Computed values

Within PBEsol, TiCrSn2O8 (space group Immm) is found to have a magnetic moment of 0.17 Bohr magnetons per atom.
Within LAK, Ba2 Fe1 Lu1 O6 (space group No. 225) (remark: not the ground state) is found to have a magnetic moment of 0.30 Bohr magnetons per atom.
Within r2SCAN-L, fct FePt is found to have a magnetic moment of 1.69 Bohr magnetons per atom. When it is measured, the net moment is 1.7 μB/atom.
Co2 Ga1 Ge1 (space group No. 225) (+1.5% biaxial strain parallel to (001)) was studied in r²SCAN, where its magnetic moment equals 0.37 Bohr magnetons per atom.